DFT results

Within PET-OMat-S (machine-learned potential), NiPdHg2 (P4/mmm, No. 123) is found to have an atomic volume of 17.0 Å³ per atom. HgMnH6 (C2/m, No. 12) was studied in r²SCAN+rVV10, where its atomic volume equals 10.1 Å³ per atom. Within GFN1-xTB (tight binding), PbGeSi4N8 (I-4, No. 82) is found to have an atomic volume of 11.6 Å³ per atom. Sr2MnWO6 (P21/c, No. 14) (+0.8% isotropic strain within the (100) plane) was studied in GGA-PBEsol (remark: not the ground state), where its atomic volume equals 12.7 Å³ per atom. Measurements on unstrained Sr2MnWO6 (P21/c) find a volume of 12.92 Å³/atom (diffraction).